With PBEsol, we obtain for the (010) surface of Nb2AsP (Pc) (9.6 Å film) a nearest-neighbor distance averaged over all atoms of 2.495 angstrom, an extent of the slab's atomic coordinates along the surface normal of 8.696 angstrom and a min. internuclear distance of 2.384 angstrom.
Calculations on Cd3Hg3S2Se4 (P3m1, #156) with r²SCAN yield a ΔEf of -0.49 eV/atom.
Calculations on the neutral oxygen vacancy (site 2 of 6) in MgO3Zn2 (P3m1, #156) (36 atoms per supercell, pure elements as reference) with MACE-MPA-0 (machine-learned potential) yield a formation energy of 4.86 eV.
Calculations on sodium lanthanum oxide (I4_1/amd, #141) with HSE06 yield a calculated VBM–CBM gap of 4.56 eV.
Calculations on the Ba2BiIn (110) surface (Amm2, #38) (t_film = 5.4 Å) with PBE yield a surface energy of 0.37 J/m².
With Stillinger-Weber (force field), we obtain for ordered Cd0.2Zn0.8S0.8Te0.2 (R3m, #160) (remark: without LO-TO splitting) a top zone-centre optical mode of 447 1/cm.
Calculations on the (10-10) surface of ZrTaB2 (R-3m) (3.9 Å film) with PBE yield an electron work function of 3.84 eV.
With PBE, we obtain for Ge2Pb2ScTa (C2, #5) a calculated density of 10.28 g/cm^3, a nearest-neighbor distance averaged over all atoms of 2.857 angstrom, a lattice constant a of 5.657 angstrom, a lattice parameter b of 9.403 angstrom, a unit-cell edge length c of 5.508 angstrom and a β angle of the conventional unit cell of 119.9 °.
With HSE06@PBE, we obtain for ordered Al0.5In0.125Ga0.375N (P-4, #81) a calculated VBM–CBM gap of 3.49 eV.
With PET-MAD-S 1.6 (machine-learned potential), we obtain for silicon substituting for aluminum in AlGaO3 (R3c, #161) (1 out of 8) an energy of substitution of 2.06 eV.
Experiment gives undoped ZnTe (F-43m) a band gap of 2.39 eV (2 K). Calculations on bismuth substituting for tellurium in zinc-blende ZnTe (1 out of 16) with PBE+D3 yield a calculated max. energy gap near EF of 0.931 eV and a calculated highest occupied to lowest unoccupied eigenvalue gap of 0.000 eV.
With PBE+D3(BJ), we obtain for the ordered Ge0.5Si0.5O2 (100) surface (P-42_1m, #113) (t_film = 8.7 Å) (remark: doubtful: it includes the strain energy of another functional's geometry) a surface energy of 1.26 J/m².
With LDA, we obtain for the (11-20) surface of InGaAl2N4 (P3m1) (8.1 Å film) an electron affinity χ of 4.51 eV.
Calculations on the yttrium orthotantalate (100) surface (P2_1, #4) (t_film = 15.3 Å) with PBE (remark: doubtful: it includes the strain energy of another functional's geometry) yield a surface energy of 1.06 J/m².
Calculations on the (010) surface of PdNiGe2 (P21/m) (7.1 Å film) with PBEsol yield an electron work function of 4.46 eV.
With PW91, we obtain for NRuTa (P4/nmm, #129) a density of electronic states g(E) within roughly 0.4 eV on either side of the Fermi level of 0.687 states/eV per atom.